At the SevenNet-0+D3(BJ) (machine-learned potential) level, AlGaLaO₆Y (R3) shows a bulk modulus B0 of 164 GPa. At the rev-vdW-DF2 level, Al₃B₅N₈ (C2) (+1.5% equibiaxial strain in (100)) shows an E_strain of 7.096 meV atom⁻¹ and a direction-averaged in-plane stress σip (positive for tension) of 8.901 GPa. According to SevenNet-l3i5 (machine-learned potential), BaMnSb2 (I4/mmm) (remark: not the ground state) has a formation energy of -0.48 eV/atom. According to GGA-PBE, BrClHf (P4/nmm) (remark: without LO-TO splitting) has a top zone-centre optical mode of 242 cm-1. According to GGA-PBE, Ba₂IrMgO₆ (Fm3̄m) has a maximum local spin moment of 1.072 Bohr magnetons. According to PBE+D3(BJ), WMoN2Br2 (P-6m2) (at 20 GPa) has a D(E) averaged from about 0.2 eV below to about 0.2 eV above EF of 0.526 states/eV per atom. At the SevenNet-l3i5 (machine-learned potential) level, AlCoNiRe (P4mm) shows a formation energy of -0.18 eV/atom. According to GGA-PBE, AlNbO4 (P-4m2) has a lowest optical-branch frequency at the BZ center (negative for an imaginary mode) of 49.84 cm-1. At the GGA-PBE level, O₅VW (Pmn2₁) (spin polarisation off) shows an average volume per atom of 13.1 Å3/atom. At the GGA-PBE level, BaBr₂CaF₂ (R3m) shows a CBM effective mass of 0.45 mₑ. At the GGA-PBEsol level, Sc3AlN4 (R-3m) shows a bulk modulus B0 of 222 GPa. According to r²SCAN, W7Mo (P-4m2) (-1% uniaxial strain along [110]) has a cell length a of 5.054 Å, a c lattice constant of 5.048 Å, a crystal density of 17.81 g/cm^3, a ⟨dNN⟩ of 2.595 Å, a shortest Mo nearest-neighbour distance of 2.524 Å and a longest Mo–X distance (X = first-shell neighbor) of 3.110 Å. At the GGA-PBEsol level, Al2AsSb (P-4m2) (+1% uniaxial strain along [110]) shows an average volume per atom of 26.0 Å3/atom. According to GGA-PBEsol, K₃NaO₆Te₂ (P3̄) (-2.4% equibiaxial strain in (0001)) has a hole effective mass mh* harmonically averaged over directions of 2.042 mₑ, an E_strain of 6.051 meV atom⁻¹ and a direction-averaged in-plane stress σip (positive for tension) of -2.200 GPa. At the r²SCAN level, CSi (P6̄m2) (remark: doubtful: it includes the strain energy of another functional's geometry) shows a formation energy of 1.12 eV/atom. Experimentally, CSi (F-43m) has a formation enthalpy of -73.1 kJ/mol (give or take 0.033, at 298 K). At the HSE06@PBE level, GeSi3O8 (C2/m) (-0.5% biaxial strain in the (100) plane) shows a computed minimum direct band gap of 5.649 eV. According to PET-OMAD-S (machine-learned potential), HgKNaTe₂ (P4̄m2) has a C44 of 4.78 GPa, a Voigt-Reuss-Hill Poisson ratio ν_VRH of 0.386, a vL (polycrystal) of 2.574 km/s, a speed of sound (shear waves, polycrystal) of 1.109 km/s and a Debye temperature derived from elastic moduli of 112.6 K. At the r²SCAN level, GeP₄Si₂ (P2₁/m) (uniaxially strained by +1.5% along [001]) shows an E_strain of 1.097 meV atom⁻¹ and a uniaxial tensile stress (negative in compression) of 1.092 GPa. According to PBE+D3(BJ), Mo₃S₇TaTe (Cm) (-1% equibiaxial strain in (100)) has an average volume per atom of 18.1 Å3/atom. According to r²SCAN, GaIn₂Sb₃ (Imm2) (uniaxially strained by -4.5% along [010]) has a cell length a of 4.544 Å, a b of 12.99 Å, a c lattice constant of 6.559 Å, a crystal density of 5.702 g/cm^3, a ⟨dNN⟩ of 2.697 Å and a shortest In nearest-neighbour distance of 2.802 Å. At the PBE+D3 level, Cs₂I₆Sn (Fm3̄m) (under biaxial strain of +1% in the (110) plane, other dimensions fixed) shows a lowest optical-branch frequency at the BZ center (negative for an imaginary mode) of 12.30 cm-1. According to MACE-MPA-0 (machine-learned potential), AlAsGa₃P₃ (Cm) has an average volume per atom of 21.5 Å3/atom. At the GGA-PBE level, BaPd2SbBi (Pmm2) (-2.4% biaxial strain in the (001) plane) shows a computed band gap Eg of 0.00 eV. According to GGA-PBEsol, Cr₅I₄P₄ (P3m1) (+3% equibiaxial strain in (0001)) has an average volume per atom of 21.5 Å3/atom.